{"formula": "ZnCdTi2O6", "sg": "R3", "xc": "DFT-PBEsol", "bulk modulus [GPa]": 172}
{"formula": "CuAu-ordered Ga2PAs", "sg": "P-4m2", "case": "neutral Ga-on-As antisite, 32-atom cell, from the pure elements", "xc": "PET-OMat-S (machine-learned potential)", "formation energy [eV]": 2.04}
{"formula": "VAlSb", "sg": "P3_112", "xc": "AM05", "magnetic moment [μB/atom]": 0.05}
{"formula": "NbRuSb half-Heusler(110)", "case": "8.7 Å thick", "xc": "HSE06@PBE", "electron affinity [eV]": 3.92}
{"formula": "manganese distannide (MnSn2)", "sg": "I4/mcm", "case": "(101) face, 10.3 Å thick", "xc": "DFT-r2SCAN", "magnetic moment [μB/atom]": 0.97}
{"formula": "LaAu", "sg": "Pm-3m", "xc": "PET-MAD-S 1.6 (machine-learned potential)", "volume [Å³/atom]": 26.5}
{"formula": "boron nitride (BN)", "case": "2D form", "xc": "DFT (LDA)", "ionization potential [eV]": 6.15}
{"formula": "Li4SrB2O6", "sg": "P4_2/mnm", "xc": "DFT-PBE", "electron effective mass [m_e]": 0.59}
{"formula": "chromium triiodide (CrI3)", "case": "2D form", "xc": "WC", "electron affinity [eV]": 4.34}
{"formula": "potassium lutetium sulfide (KLuS2)", "sg": "R-3m", "case": "neutral S self-interstitial, 28-atom simulation cell", "experimental value": "KLuS2 (R-3m): optical gap = 4.03 eV (at room temperature, by photoluminescence excitation, on Eu-doped single-crystalline platelets)", "xc": "DFT-PBE", "calculated widest gap near the Fermi level [eV]": 2.414, "calculated gap between filled and empty levels [eV]": 2.414}
{"formula": "TaNbMo2Se8", "case": "2D form", "xc": "DFT-PBE", "work function [eV]": 5.45}
{"formula": "RuAl2B6", "sg": "R-3m", "case": "neutral Al vacancy defect, 36-atom simulation cell", "xc": "DFT-r2SCAN", "density of states within about 0.4 eV of the Fermi level [states/eV per atom]": 0.223}
{"formula": "half-Heusler TiPtSn", "sg": "F-43m", "case": "neutral O in an interstitial position, 24-atom host supercell, chemical potentials taken from the elemental phases", "xc": "DFT-PBEsol", "remark": "doubtful: it includes the strain energy of another functional's geometry", "formation energy [eV]": -0.78}
{"formula": "LaTiGe2", "sg": "Cmcm", "case": "neutral Ti vacancy, 32-atom cell", "xc": "DFT-PBEsol", "mean outward shift of the defect site's first shell of neighbours [Å]": -0.041, "largest shift of a host atom [Å]": 0.053}
{"formula": "TiVO4", "sg": "I-4m2", "xc": "PET-OMat-S (machine-learned potential)", "volume [Å³/atom]": 11.6}
{"formula": "SnSi2CGe2", "sg": "Cm", "xc": "DFT (LDA)", "density of states within about 0.4 eV of the Fermi level [states/eV per atom]": 0.156}
{"formula": "ZrPtSi(110)", "sg": "F-43m", "case": "10.8 Å thick", "xc": "HSE06@PBE", "remark": "doubtful: the step to a band edge, which was taken from another method's bands, may not hold here", "calculated band gap [eV]": 0.42}
{"formula": "NaSn5", "sg": "P-42_1m", "case": "W incorporated on the Na sublattice, substitution level 1/4", "xc": "DFT (LDA)", "remark": "doubtful: it includes the strain energy of another functional's geometry", "substitution energy [eV]": 4.82}
{"formula": "RbO(100)", "sg": "Immm", "case": "6.2 Å thick", "xc": "DFT-PBE", "ionization potential [eV]": 1.96}
{"formula": "ε-tantalum nitride", "sg": "P-62m", "case": "neutral Ta vacancy defect (3-fold site), 36-atom simulation cell", "xc": "DFT-PBEsol", "density of states within about 0.4 eV of the Fermi level [states/eV per atom]": 0.205}
{"formula": "BiSbBr6", "sg": "R3", "case": "2D form, number of layers: 2", "xc": "optB88-vdW", "cleavage energy [J/m2]": 0.26}
{"formula": "In5GaAl2P6Sb2", "sg": "Fmm2", "xc": "SCAN", "hole mass (harmonic mean over directions) [m_e]": 0.277}
{"formula": "SnSiO4(010)", "sg": "Cmmm", "case": "9.7 Å thick", "xc": "DFT-PBEsol", "mean distance to the nearest neighbour [Å]": 1.849, "distance between the film's outermost nuclei [Å]": 8.772, "shortest distance between two atoms [Å]": 1.726}
{"formula": "sodium yttrium sulfide (NaYS2)", "sg": "R-3m", "case": "neutral S self-interstitial, 28-atom host supercell, chemical potentials taken from the elemental phases", "xc": "DFT (LDA)", "remark": "doubtful: it includes the strain energy of another functional's geometry", "formation energy [eV]": 0.91}